{"compound": "rhombohedral Ca₂TiGeO₆", "space_group": "R3", "method": "GGA-PBE", "lowest zone-centre optic mode frequency (negative when imaginary) [cm⁻¹]": 169.7}
{"compound": "Co2AuCu3Sn6", "space_group": "P312", "system": "+1.2% uniaxial strain along [11-20]", "method": "GGA-PBE", "density of states within about 0.4 eV of the Fermi energy [states/eV per atom]": 0.513}
{"compound": "rhombohedral Hf₂ZrN₂", "space_group": "R-3m", "system": "+2.4% equibiaxial strain in (10-10)", "method": "GGA-PBE", "V/N [A^3/atom]": 14.7}
{"compound": "rhombohedral SnGeSe₂", "space_group": "R3m", "method": "PET-OMAD-S (machine-learned potential)", "remark": "without LO-TO splitting", "maximum zone-center phonon frequency (no LO-TO splitting) [cm⁻¹]": 182}
{"compound": "hexagonal Ti₄ZnSiC₂", "space_group": "P-6m2", "method": "LDA", "density of states within about 0.2 eV of the Fermi energy [states/eV per atom]": 0.512}
{"compound": "monoclinic GeSi₃O₈", "space_group": "C2", "system": "+0.5% equibiaxial strain in (001)", "method": "MACE-MPA-0 (machine-learned potential)", "V/N [A^3/atom]": 15.9}
{"compound": "hexagonal silver chloride (AgCl)", "space_group": "P6₃mc", "method": "GGA-PBE", "V/N [A^3/atom]": 27.7, "experiment": "AgCl (Fm-3m): volume 21.33 Å³/atom (diffraction)"}
{"compound": "rhombohedral GaBAs₂", "space_group": "R3m", "system": "+2% biaxial strain in (10-10), no Poisson relaxation", "method": "GGA-PBEsol", "mean NN distance [Å]": 2.198, "smallest first-neighbour distance of boron [Å]": 2.092, "longest center-to-vertex distance in the B coordination polyhedron [Å]": 2.263}
{"compound": "orthorhombic lanthanum dititanate", "space_group": "Cmc2₁", "system": "-1.5% equibiaxial strain in (010)", "method": "GGA-PBEsol", "unit-cell parameter a [Å]": 3.834, "b-axis length [Å]": 25.73, "c-axis length [Å]": 5.446, "density ρ [g/cc]": 6.004, "mean NN distance [Å]": 1.962, "smallest first-neighbour distance of lanthanum [Å]": 2.373, "experiment": "unstrained La2Ti2O7 (P21): density 5.6 g/cm³"}
{"compound": "W3MoGeSi7", "space_group": "I4mm", "method": "PET-OMAD-S (machine-learned potential)", "V/N [A^3/atom]": 13.5}
{"compound": "tetragonal PtCu", "space_group": "P4/mmm", "method": "GGA-PBE", "density of states within about 0.2 eV of the Fermi energy [states/eV per atom]": 0.883, "mean Fermi velocity ⟨vF⟩ [10⁵ m/s]": 4.037}
{"compound": "orthorhombic Cu₃Sn", "space_group": "Pmmn", "system": "at a pressure of 6 GPa", "method": "MACE-MPA-0 (machine-learned potential)", "V/N [A^3/atom]": 13.8, "experiment": "Cu3Sn (Pmmn) at ambient pressure: volume 14.05 Å³/atom (diffraction)"}
{"compound": "rhombohedral Zr₃Ge₃N₈", "space_group": "R3", "method": "MACE-MPA-0 (machine-learned potential)", "ΔHf [eV atom⁻¹]": -0.59}
{"compound": "monoclinic TaW₃GeSi₇", "space_group": "Cm", "system": "+4.5% [010] uniaxial strain, lateral dimensions fixed", "method": "GGA-PBE", "computed band gap [eV]": 0.00}
{"compound": "hexagonal hafnium diboride", "system": "+2.4% biaxial strain in (0001), no Poisson relaxation", "method": "MACE-MPA-0 (machine-learned potential)", "lowest zone-centre optic mode frequency (negative when imaginary) [cm⁻¹]": 353.2}
{"compound": "trigonal MgZnO₂", "space_group": "P3m1", "system": "at a pressure of 1.5 GPa", "method": "GGA-PBEsol", "V/N [A^3/atom]": 11.7}